Within GGA-PBEsol, Nb(111) surface (3.8 Å film) is found to have a mean nearest-neighbour distance of 2.540 angstrom, a slab thickness d between the centres of the outermost atoms of 2.387 angstrom and a smallest interatomic separation of 2.387 angstrom.
Within MACE-MPA-0 (machine-learned potential), monoclinic Zr4PtZn (C2/m) is found to have a min. optical phonon freq. at Γ (imag. as negative) of 33.88 cm⁻¹.
A two-dimensional crystal of alpha-GeS (2 layers) was studied in rev-vdW-DF2, where its cleavage energy equals 0.5 J/m^2.
As measured, the (110) surface of ZnS (F-43m) has an electron affinity of 3.8 eV ((110) face, photoemission ionisation energy minus band gap). Within PBE+D3(BJ), zincblende ZnS(110) surface (9.5 Å film) is found to have an E_vac − E_CBM of 3.5 eV.
Within HSE06@PBE, trigonal ordered Cd0.5Zn0.5S (P3m1) is found to have a theoretical direct band gap of 2.429 eV.
Within PET-OMat-S (machine-learned potential), the (110) surface of MgTiAgTl (F-43m) (7.2 Å film) is found to have a surface energy of 0.7 J/m^2.
Within GGA-PBE, rhombohedral AlGa3AsP3 (R3m) is found to have a mixing enthalpy with respect to P-43m AlGa3P4 and P-43m AlGa3As4 of 6.133 meV/atom.
The Va_W^{0} defect (next to 1 Mo and 7 W) in monoclinic W6Mo (C2/m) (28-atom cell, W-rich) was studied in r2SCAN meta-GGA, where its energy of formation equals 3.6 eV.
Within GGA-PBEsol, YLuAl2O6 (R3) is found to have a mean electronic dielectric constant ε_∞ of 3.992, a n_∞ (orientational average) of 1.998 and a refractive index difference n_e − n_o of -0.077.
trigonal SnSi5(11-20) surface (P3m1) (6.0 Å film, hydrogen-capped) was studied in PBE0, where its theoretical direct band gap equals 2.801 eV.
rhombohedral Li2TaNbS6 (R3) was studied in PET-OMat-S (machine-learned potential), where its ΔE_f equals -0.9 eV atom⁻¹.
The (100) surface of HfZrO4 (Pmmn) (3.6 Å film) was studied in GGA-PBEsol, where its E_vac − E_VBM equals 6.1 eV.
Within PET-MAD-S 1.6 (machine-learned potential), orthorhombic TiTaSi4(110) surface (F222) (6.3 Å film) is found to have a surface energy of 2.7 J/m^2.
trigonal Au2Ag(11-20) surface (P-3m1) (7.2 Å film) was studied in PET-MAD-S 1.6 (machine-learned potential), where its surface energy equals 1.1 J/m^2.
Within r2SCAN meta-GGA, orthorhombic ordered ThSi0.5Ge0.5(010) surface (Pmc21) (17.6 Å film) is found to have a surface energy of 1.5 J/m^2.
The P_Si defect in Si (3.12% P) was studied in GGA-PBEsol, where its lattice parameter a equals 5.419 angstrom, its average distance from the dopant site to its 4 nearest neighbors equals 2.331 angstrom and its volumetric strain based on volume per atom equals -0.874 %.